DFT results

DFT (PBEsol) predicts that YRu6P4 [P-6m2] has a volume per atom of 13.7 A^3/atom. r2SCAN+rVV10 predicts that ilmenite-type CaO3Pb has a volume per atom of 14.3 A^3/atom. PET-OMat-S (machine-learned potential) predicts that orthorhombic ordered Sn0.5Ge2.5C [#35] (under an applied pressure of 6 GPa) (remark: doubtful: it relaxed to a cell whose proportions differ from the given one's by over 8%) has a volume per atom of 17.5 A^3/atom. r2SCAN meta-GGA gives orthorhombic ordered GeZr0.5Ti0.5O4 [#35] a volume per atom of 10.5 A^3/atom. MACE-MPA-0 (machine-learned potential) gives rhombohedral CsI2Tl [#160] a volume per atom of 52.3 A^3/atom. DFT (PBEsol) predicts that rhombohedral Ba2LaO6Ta [#148] (-2% equibiaxial strain in (0001)) has a volume per atom of 15.6 A^3/atom. r2SCAN0 gives Ba2SeTe [R-3m] a volume per atom of 39.9 A^3/atom. DFT (PBEsol) gives trigonal LaY [#164] a volume per atom of 32.8 A^3/atom. rigid-ion Morse (force field) gives trigonal ordered Mg0.5Zn0.5O [#156] (ε_[0001] = +4.5%, uniaxial) a volume per atom of 12.0 A^3/atom. r2SCAN+D3(BJ) gives monoclinic ordered MoSSe0.5Te0.5 [#8] (+1% equibiaxial strain in (100)) a volume per atom of 20.5 A^3/atom. DFT (PBEsol) gives monoclinic Cu3Fe2InS6 [#5] (remark: not the ground state) a volume per atom of 18.2 A^3/atom. r2SCAN meta-GGA gives monoclinic Bi2O3 (under an applied pressure of 15 GPa) a volume per atom of 14.2 A^3/atom. Measurements on Bi2O3 (P21/c) at ambient pressure find a volume of 16.47 Å³/atom (diffraction).